Crystal  Space group  System  Theory  Remark  Result  measured
cubic ordered Si0.125Ge0.875  P-43m, no. 215  -  GFN1-xTB (tight binding)  without LO-TO splitting  highest zone-center phonon frequency 306 cm⁻¹  -
tetragonal SrO2  I4/mmm, no. 139  -  DFT (r2SCAN)  -  volume 13.9 Å³ per atom  volume 13.76 Å³/atom (diffraction)
high quartz (SiO2)  -  +1.5% [1-100] uniaxial strain  PET-OMat-S (machine-learned potential)  -  energy relative to the unstrained cell 1.290 meV/atom; uniaxial stress, positive in tension 1.965 GPa  -
Nb2WMoO8  Cmm2  -  PET-OMat-S (machine-learned potential)  doubtful: it relaxed to a cell whose proportions differ from the given one's by over 8%  lowest optical phonon at the zone centre (negative if imaginary) 109.5 cm⁻¹  -
tetragonal SrCaRu2O6  I-42m, no. 121  -  DFT (LDA)  -  net magnetic moment 0.29 μB per atom  -
tetragonal CaMnBi2  P4/nmm, no. 129  +2.4% (100) biaxial strain  DFT (LDA)  -  density of states within about 0.2 eV of the Fermi level 0.294 states/eV per atom; largest spin moment on one atom 4.168 μB  unstrained CaMnBi2 (P4/nmm): ordered moment 3.68 μB (single crystal, for Mn, 50 K, single-crystal neutron diffraction)
orthorhombic NbWO4  Cmmm, no. 65  -1.5% [100] uniaxial strain  DFT-PBEsol  -  density of states within about 0.2 eV of the Fermi level 0.470 states/eV per atom; energy relative to the unstrained cell 4.945 meV/atom; uniaxial stress, positive in tension -9.174 GPa  -
monoclinic V2PAsS6  Cm, no. 8  -  DFT-PBE  -  net magnetic moment 0.40 μB per atom  -
Ga4PN3  P-43m  -  PBE0  -  calculated band gap 1.30 eV  -
CuGaSiO4  I212121  at 3 GPa  DFT-PBEsol  -  volume 11.0 Å³ per atom  -
lonsdaleite-type Sn  -  -1% (11-20) biaxial strain  GFN1-xTB (tight binding)  -  volume 34.2 Å³ per atom  unstrained Sn (I41/amd): volume 27.05 Å³/atom (diffraction)
Zr3SiO8  Pmm2  -  DFT-PBEsol  -  formation energy -3.16 eV per atom  -
trigonal W3TiS2Se6  P3m1, no. 156  -  PBE+D3(BJ)  -  density 8.112 g/cm³; mean distance to the nearest neighbour 2.495 Å; lattice constant a 3.276 Å; lattice constant c 25.05 Å; mean distance from the Ti site to its 6 nearest neighbours 2.520 Å  -
rhombohedral In4GaAsSb4  R-3m, no. 166  external pressure of 1 GPa  PET-OMat-S (machine-learned potential)  -  volume 26.4 Å³ per atom  -
trigonal Ga4TeSeS2  P3m1, no. 156  -  MACE-MPA-0+D3(BJ) (machine-learned potential)  -  shear modulus (Hill average) 19.83 GPa; Young's modulus (Hill average) 49.58 GPa; elastic constant C11 73.40 GPa; elastic constant C12 22.34 GPa; elastic constant C13 13.77 GPa; elastic constant C33 55.81 GPa  -
alpha-Ta  -  -  rev-vdW-DF2  -  bulk modulus 199 GPa  bulk modulus 200 GPa
Ge3N4  P31c  -2.4% biaxial strain in the (0001) plane  DFT-PBEsol  -  energy relative to the unstrained cell 15.76 meV/atom; mean in-plane stress, positive in tension -8.508 GPa  -
trigonal Nb4WCN4  P3m1, no. 156  -  PET-OMat-S (machine-learned potential)  -  bulk modulus 313 GPa  -
NaFeO2  C2/m  -  DFT (r2SCAN)  doubtful  volume 10.5 Å³ per atom  NaFeO2 (Pna21): volume 13.60 Å³/atom (diffraction)
Ta3Fe3S8  R-3m  -  MACE-MPA-0 (machine-learned potential)  -  volume 17.9 Å³ per atom  -
LiGaMo2O8  P-1  -2.4% biaxial strain in the (010) plane  r2SCAN+SOC  -  calculated band gap 3.68 eV  -
trigonal TiSnS4  P3m1, no. 156  external pressure of 1 GPa  PBE+D3(BJ)  -  change in volume -2.624 %  -
Cr3Si-type Mo3Al  -  -  PET-OMAD-S (machine-learned potential)  -  volume 14.9 Å³ per atom  -
orthorhombic ordered Si0.5Ge0.5  Pmma, no. 51  external pressure of 3 GPa  GFN1-xTB (tight binding)  -  volume 22.3 Å³ per atom  -
hcp Cu  P63/mmc  -1.6% biaxial strain in the (0001) plane  GFN1-xTB (tight binding)  without LO-TO splitting  highest zone-center phonon frequency 144 cm⁻¹  -
trigonal Sn4Ge2Se3Te3  P3m1, no. 156  strained +4.5% in shear between [0001] and [11-20]  DFT-PBEsol  doubtful: the gap is so narrow that the bands may be crossed or inverted  calculated smallest direct gap 0.169 eV  -
rhombohedral CdPO3  R3, no. 146  +2.4% [0001] uniaxial strain  DFT (LDA)  -  calculated smallest direct gap 1.484 eV  -
hexagonal LiBaP  P-62m, no. 189  +2.4% (0001) biaxial strain  DFT-PBEsol  -  energy relative to the unstrained cell 5.098 meV/atom; mean in-plane stress, positive in tension 1.331 GPa  -
Li4AgCl5  R-3m  +1% uniaxial strain along [11-20]  DFT-PBE  -  energy relative to the unstrained cell 0.180 meV/atom; uniaxial stress, positive in tension 0.403 GPa  -
orthorhombic B2NAs  Cmm2, no. 35  -  GFN1-xTB (tight binding)  -  volume 13.3 Å³ per atom  -
WTi3O8  Cmmm  -  DFT (r2SCAN)  -  net magnetic moment 0.16 μB per atom  -
Sn3Ge2Si  Cm  -3.6% uniaxial strain along [100], other dimensions held  DFT-PBEsol  -  density of states within about 0.2 eV of the Fermi level 0.078 states/eV per atom; energy relative to the unstrained cell 13.30 meV/atom; uniaxial stress, positive in tension -4.190 GPa  -